Simulation summary

Compound; Symmetry; System; Functional; Remark; Calculated direct band gap [eV]; measured
LiI; Fm-3m; -; WC+SOC; -; 3.789; band gap = 6.1 eV (rock salt, mostly low-temperature values)
CuAu-ordered GaAlN2; P-4m2, tetragonal; +2.4% (001) biaxial strain, out-of-plane dimension fixed; GW (G0W0 from PBE); -; 3.835; -
AlBN2; P-4m2, tetragonal; sheared by +4.5% between the [001] and [100] axes; HSE06@PBE; -; 4.486; -
rock-salt BaSe; -; under biaxial strain of +2% in the (001) plane; HSE06@PBE; -; 2.981; unstrained BaSe (NaCl structure, Fm-3m): smallest direct gap = 3.66 eV (2 K, at X)
rock-salt CaTe; Fm-3m, cubic; -; WC; -; 2.501; -
zinc-blende ZnO; -; -; GW (G0W0 from LDA); -; 2.162; band gap = 3.27 eV (zinc blende)
HfSiC2; R3m, rhombohedral; using the TiSiC2 cell parameters; PBE0; -; 2.723; -
zinc-blende BAs; -; +2.4% [001] uniaxial strain, lateral dimensions fixed; HSE06@PBE; -; 3.942; unstrained BAs (F-43m): smallest direct gap = 4.12 eV (298 K, ellipsometry)
InAlN2; P3m1, trigonal; -; GLLB-SC; -; 2.030; Al0.5In0.5N (alloy, wurtzite, P63mc): optical gap = 2.56 eV (film, sputtered on sapphire, degenerate n-type 10^20-10^21 cm-3, Burstein-Moss shifted)
chalcopyrite NaPN2; I-42d; +1.5% biaxial strain in the (001) plane; GLLB-SC; -; 7.748; -
Cd2SSe; P-4m2, tetragonal; -2.4% (001) biaxial strain, out-of-plane dimension fixed; WC; -; 0.699; -
β-cristobalite SiO2; I-42d, tetragonal; -; LDA; -; 5.803; SiO2 (P42/mnm): optical gap = 8.75 eV (single crystal, 290 K, optical absorption threshold)
In4P3As; P-4m2, tetragonal; -; HSE06@PBE; -; 1.068; -
B1 RbI; -; -; PBE0@PBE; -; 5.611; band gap = 6.1 eV (rocksalt)
antifluorite Be2C; -; under biaxial strain of +3% in the (001) plane; HSE06@PBE; -; 4.495; -
zinc-blende ZnTe; -; -; PBEsol; -; 1.236; band gap = 2.26 eV (bulk)
MgMoN2; P6_3/mmc, hexagonal; -; GLLB-SC; -; 2.040; -
LaBi2O4Cl; P4/mmm, tetragonal; -; optB88-vdW; doubtful: the cell isn't fully relaxed; 1.285; LaBi2O4Cl (P21/c): band gap = 2.79 eV (powder, optical absorption edge)
ScInAlN3; P3m1, trigonal; -; GW (G0W0 from PBE); -; 3.494; -
CdAs2O6; P-31m; -; HSE06; -; 4.224; -
AuI; F-43m; -; HSE03; -; 0.477; -
zinc-blende CdSe; F-43m, cubic; under biaxial strain of +0.5% in the (001) plane; HSEsol; -; 1.409; unstrained CdSe (zincblende, F-43m): band gap = 1.7 eV (300 K)
ScInN2; P-4m2, tetragonal; -; GW (G0W0 from PBEsol); -; 2.778; -
Bi2O2Se; I4/mmm, tetragonal; under biaxial strain of +1.5% in the (001) plane; PBE+D4; -; 1.273; -
fluorite-type HgF2; -; -; GW (G0W0 from PBE); -; 2.650; -
CaF2; Fm-3m; +2% biaxial strain in the (111) plane, other dimensions held; PBE+D3; -; 7.169; unstrained CaF2 (fluorite, Fm-3m): smallest direct gap = 11.7 eV (single crystal, Γ15-Γ1 interband transition, above exciton peak, reflection spectra)
LiF; Fm-3m; at 6 GPa; HSE06@PBE; -; 12.09; LiF (Fm-3m) at ambient pressure: band gap = 13.6 eV (direct)
cubic Li2S; -; under biaxial strain of +3% in the (110) plane; HSE06@PBE; -; 5.017; -
rock-salt MgO; -; P = 1.5 GPa; PBE+D2; -; 4.951; MgO (Fm-3m) at ambient pressure: band gap = 7.7 eV (direct, optical)
zinc-blende InP; -; +1.5% (001) biaxial strain, out-of-plane dimension fixed; PBEsol; -; 0.360; unstrained InP (F-43m): band gap = 1.35 eV (300 K)
α-MgH2; P4_2/mnm, tetragonal; sheared by +2.25% between the [001] and [100] axes; WC; -; 4.428; -
antifluorite Li2Se; Fm-3m; -1% uniaxial strain along [111]; HSE06@PBE; -; 4.396; -